DFT results

formula & symmetry & case & experimental value & functional & remark & cell volume per atom [Å³ per atom] \\
\hline
lanthanum chromite & Pm-3m, #221 & - & volume 11.86 Å³/atom (diffraction) & PBE & not the ground state & 11.8 \\
CaMgNF & I-4m2 & - & - & WC & - & 13.4 \\
VHfSe$_4$ & Pc & under biaxial strain of -0.75% in the (001) plane & - & PBEsol & - & 21.3 \\
AlV$_2$C MAX phase & - & under uniaxial strain of +3% in the [0001] direction & - & LDA & - & 11.7 \\
TaW2MoN4 & Amm2 & - & - & r²SCAN & - & 10.4 \\
B2 TiZn & Pm-3m & - & - & PBEsol & - & 14.9 \\
GeSi$_3$C$_3$Sn & Pm & at p = 5 GPa & - & LDA & - & 13.2 \\
Pd$_2$MnBa & P4/mmm & - & - & PBEsol & - & 20.1 \\
MoTiBa$_2$O$_6$ & P4/mmm & under biaxial strain of -0.5% in the (001) plane & - & PET-OMAD-S (machine-learned potential) & - & 12.7 \\
PtW & P4/mmm & - & - & optB88-vdW & - & 15.6 \\
Sn$_4$ZnCdO$_{10}$ & Amm2 & under biaxial strain of -2% in the (010) plane & - & PBEsol & - & 13.4 \\
ScAl3O6 & P-3m1 & -1% biaxial strain in the (0001) plane & - & PBEsol & - & 9.6 \\
InS & C2/m & under biaxial strain of -1% in the (001) plane & unstrained InS (Pnnm): volume 23.29 Å³/atom (diffraction) & r²SCAN+rVV10 & - & 23.6 \\
ordered Sn$_{0.5}$Ge$_{0.5}$O$_2$ & Cmmm & - & - & RPBE & - & 11.4 \\
Bi$_2$PbTe$_4$ & I-4m2 & - & - & r²SCAN & - & 36.5 \\
ZnCd$_2$N$_2$ & I4/mmm & under uniaxial strain of -0.75% in the [110] direction & - & PBEsol & - & 14.4 \\
Lu$_2$CH$_2$ & I-4m2 & - & - & PBEsol & - & 19.3 \\
CrO$_3$ & Ama2 & under biaxial strain of +0.8% in the (010) plane & unstrained CrO3 (Ama2): volume 14.71 Å³/atom (diffraction) & LDA & - & 12.7 \\
MgBNi3 & Pm-3m & - & - & SevenNet-l3i5 (machine-learned potential) & - & 11.4 \\
TaInCa$_2$O$_6$ & I4/m & - & - & r²SCAN & - & 12.8 \\
Sn$_7$Ge$_3$Si$_2$ & P3m1 & under uniaxial strain of -2.4% in the [1-100] direction & - & GFN1-xTB (tight binding) & - & 28.9 \\
fluorite TiO$_2$ & - & - & TiO2 (P42/mnm): volume 10.41 Å³/atom (diffraction) & MACE-MPA-0+D3(BJ) (machine-learned potential) & - & 9.2 \\
Ti$_2$BiSbO$_6$ & Cm & - & - & PET-OMat-S (machine-learned potential) & - & 14.0 \\
ReTaS$_4$ & P-6m2 & - & - & r²SCAN+rVV10 & - & 18.6 \\